How well do first-principles methods describe C6H10NNaO9S (P-1)?

Volume. Calculations give 9.21 Å³/atom with r2SCAN+rVV10. In the lab it is 9.87 Å³/atom (296 K, diffraction).